First-principles data

## CsK2Ni3F9 (R-3m)
r²SCAN results
highest spin moment of any atom: 1.740 μ_B

## trigonal ZrVS4 (P-3m1, #164), +1% biaxial strain in the (0001) plane, other dimensions held
PBE+D3(BJ) results
highest spin moment of any atom: 1.033 μ_B
strain energy: 1.986 meV per atom
average of the two in-plane principal stresses (tension taken as positive): 1.588 GPa

## orthorhombic MnZn3SeTe3 (Amm2, #38), at 1 GPa
BLYP results
highest spin moment of any atom: 4.171 μ_B

## hexagonal La4NiOS6 (P63mc, #186)
HSEsol results
highest spin moment of any atom: 1.533 μ_B

## Cr2SeO5 (C2/m)
PBE+U results
highest spin moment of any atom: 3.710 μ_B

## tetragonal TiVO4 (I-4m2, #119)
HSE results
highest spin moment of any atom: 0.893 μ_B

## orthorhombic Ba2CaNi3O6 (Fmmm, #69)
PBE+U results
highest spin moment of any atom: 1.690 μ_B

## tetragonal LaVO4
PBE+U results
highest spin moment of any atom: 0.000 μ_B

## cubic BaSrMnWO6 (F-43m, #216)
PBE+U results
highest spin moment of any atom: 4.436 μ_B

## CrPCl, 2D sheet, +2% uniaxial strain in its plane, at right angles to a shortest lattice vector
HSEsol results
highest spin moment of any atom: 2.872 μ_B

## cubic Ni4SiGeO8 (F-43m, #216), -4.5% biaxial strain in the (001) plane
GGA-PBE results
highest spin moment of any atom: 1.550 μ_B
strain energy: 45.34 meV per atom
average of the two in-plane principal stresses (tension taken as positive): -17.13 GPa

## orthorhombic Tl2ZnVF7 (Ima2, #46)
r²SCAN results
highest spin moment of any atom: 1.860 μ_B

## FeCl3, 2D sheet
r²SCAN results
highest spin moment of any atom: 3.978 μ_B

## Ni9Al2Ge (P4/mmm), +2.25% biaxial strain in the (100) plane
GGA-PBE results
highest spin moment of any atom: 0.000 μ_B

## perovskite RbMnF3 (Pm-3m)
GGA-PBEsol results
highest spin moment of any atom: 4.479 μ_B

## tetragonal EuFe2PAs (I4mm, #107)
GGA-PBE results
highest spin moment of any atom: 6.491 μ_B

## CdMnSe2 (Pm), +3% biaxial strain in the (100) plane, other dimensions held
LDA results
highest spin moment of any atom: 4.574 μ_B
strain energy: 17.47 meV per atom
average of the two in-plane principal stresses (tension taken as positive): 3.513 GPa

## monoclinic Na2CuF4 (P21/c, #14)
GGA-PBE results
highest spin moment of any atom: 0.699 μ_B

## orthorhombic La16Fe4Al9 (Amm2, #38)
GGA-PBE results
highest spin moment of any atom: 2.300 μ_B

## zinc-blende FeO
HSE results
remark: not the ground state
highest spin moment of any atom: 3.798 μ_B
experimental value: FeO (Fm-3m): ordered moment = 4.03 μB (for Fe, for the composition Fe₀.₉₉O, at 8 K, by neutron diffraction, on a powder)

## monoclinic SrVAs2 (P21/c, #14)
vdW-DF-cx results
highest spin moment of any atom: 1.260 μ_B

## monoclinic InFe2GaO5 (C2/c, #15)
PBE+U results
highest spin moment of any atom: 3.730 μ_B

## hexagonal Zr5Co3B (P63/mcm, #193)
GGA-PBE results
highest spin moment of any atom: 0.000 μ_B

## CoTiO3 (R-3), -1.5% biaxial strain in the (10-10) plane
GGA-PBE results
highest spin moment of any atom: 2.427 μ_B
strain energy: 3.767 meV per atom
average of the two in-plane principal stresses (tension taken as positive): -3.901 GPa
experimental value: unstrained CoTiO3 (ilmenite, R-3): ordered moment = 3.08 μB (for Co, 1.5 K, neutron powder diffraction)

## MgNiO2 (R-3m), -1.2% biaxial strain in the (0001) plane
PW91 results
highest spin moment of any atom: 1.548 μ_B

## orthorhombic FeGaAlO4 (Imma, #74)
r²SCAN results
highest spin moment of any atom: 3.600 μ_B

## monoclinic Co3Sn2O8 (P21/c, #14)
PBE+U results
highest spin moment of any atom: 2.910 μ_B

## orthorhombic LiMnO2 (Fddd, #70)
RPBE results
highest spin moment of any atom: 3.388 μ_B
experimental value: LiMnO2 (Pmmn): ordered moment = 3.69 μB (for Mn, at 11 K, by neutron diffraction, on a powder)

## NiGa2S4 (C2/m), +0.5% uniaxial strain along [010]
TPSS results
highest spin moment of any atom: 1.228 μ_B

## ScV2SbO6 (R3)
PBE+U results
highest spin moment of any atom: 2.620 μ_B

## TiIrBr6 (C2/c)
PBE+D3(BJ) results
highest spin moment of any atom: 0.744 μ_B
total-energy difference E − E(ordered C2): -22.98 meV per atom

## cubic CuNi2O4 (Fd-3m, #227), +1.6% biaxial strain in the (001) plane
WC results
highest spin moment of any atom: 0.344 μ_B